DFT results

## ordered Ta₀.₅Nb₀.₅C (P4/mmm), (110)-plane biaxial strain: -1%
DFT (r2SCAN) results
electronic DOS in a window of about ±0.2 eV centered on the Fermi energy: 0.316 states/eV per atom
Fermi-surface average of v_F: 9.167 10⁵ m/s

## B20 CoSi (P213), +0.5% biaxial strain in the (001) plane
DFT (PBE) results
total energy per atom referenced to zero strain: 0.619 meV per atom
average in-plane normal stress (+ tensile, − compressive): 1.949 GPa

## CrCoAs (P4/nmm), (001)-plane biaxial strain: +3%
DFT (PBEsol) results
net spin moment: 0.73 μB per atom

## InGaAlP₃ (Imm2), +3% (001) biaxial strain, out-of-plane dimension fixed
DFT (LDA) results
electron effective mass m*: 0.08 m₀

## TaVO₅ (I4mm)
DFT (LDA) results
remark: doubtful: the gap is so narrow that the bands may be crossed or inverted
computed minimum direct band gap: 0.074 eV

## Ta₃NbN₄O₄ (Cm), +3% (001) biaxial strain, out-of-plane dimension fixed
DFT (r2SCAN) results
remark: doubtful
orientationally averaged effective hole mass (harmonic average): 1.262 m₀
total energy per atom referenced to zero strain: 37.84 meV per atom

## anatase TiO2 (I41/amd)
DFT (PBEsol) results
a: 3.773 Å
unit cell dimension c: 9.565 Å
crystal density: 3.896 g/cm³
average distance from each atom to its closest neighbor: 1.930 Å
minimum first-shell distance around O: 1.930 Å
longest center-to-vertex distance in the O coordination polyhedron: 1.985 Å
measured: a = 3.782, c = 9.502 Å (anatase, single crystal, diffraction), density = 3.84 g/cm³ (anatase, theoretical density)

## monoclinic aluminum niobate, -1.2% [100] uniaxial strain
revPBE results
V/N: 12.2 Å³ per atom

## lead metaniobate (R3), (0001)-plane biaxial strain: -1%
DFT (PBE) results
a: 10.53 Å
unit cell dimension c: 11.85 Å
crystal density: 6.426 g/cm³
average distance from each atom to its closest neighbor: 1.970 Å
minimum first-shell distance around O: 1.817 Å
longest center-to-vertex distance in the O coordination polyhedron: 2.324 Å
measured: unstrained PbNb2O6 (phase not stated): density = 6.6 g/cm³ (298 K)

## Fe7Ge4 (P-6m2), +1% biaxial strain in the (11-20) plane
DFT (PBE) results
V/N: 13.1 Å³ per atom

## tetragonal perovskite BTO, (001)-plane biaxial strain: -2.4%
DFT (PBE) results
strain perpendicular to the (001) plane: 6.167 %

## Cs2SnBr3I3 (R3m), -1% biaxial strain in the (11-20) plane
PET-MAD-S 1.6 (machine-learned potential) results
V/N: 40.6 Å³ per atom

## In3GaP3Sb (Pm)
DFT (PBEsol) results
enthalpy of formation: -0.15 eV per atom

## In2TeSe (P3m1)
rev-vdW-DF2 results
single-crystal elastic constant C44: 9.51 GPa
ν_VRH: 0.268

## GeSiN₂O (Cc)
DFT (r2SCAN) results
remark: doubtful
orientationally averaged effective hole mass (harmonic average): 5.117 m₀

## Pb2Si3C5 (P3m1)
hybrid DFT (HSE06) results
computed electronic band gap: 0.99 eV

## PtP2 (C2/c)
DFT (PBEsol) results
enthalpy of formation: -0.63 eV per atom

## YGa₂N₃ (P-3m1), keeping the YSc₂N₃ lattice
DFT (LDA) results
orientationally averaged effective hole mass (harmonic average): 0.638 m₀

## TiCo (Pm-3m), (001)-plane biaxial strain: +1.5%
MEAM (force field) results
total energy per atom referenced to zero strain: 5.770 meV per atom
average in-plane normal stress (+ tensile, − compressive): 4.936 GPa

## HfSn₂SiO₈ (Pmmm)
SevenNet-0 (machine-learned potential) results
enthalpy of formation: -2.26 eV per atom

## cubic cesium tin bromide (Pm-3m), (110)-plane biaxial strain: +1%
optB86b-vdW results
remark: doubtful: the result may have an error that comes from the set-up or the analysis
electron effective mass m*: 0.14 m₀

## FePI (Pmn21), -1% uniaxial strain along [010]
DFT (PBEsol) results
V/N: 17.6 Å³ per atom

## IrSi₂ (Fm-3m), +2.4% [001] uniaxial strain
PET-OMAD-S (machine-learned potential) results
total energy per atom referenced to zero strain: 1.790 meV per atom
σ_uniaxial (tensile > 0): 1.408 GPa

## Si₄Ge₃C (P-43m)
revPBE results
D(E_F): 0.057 states/eV per atom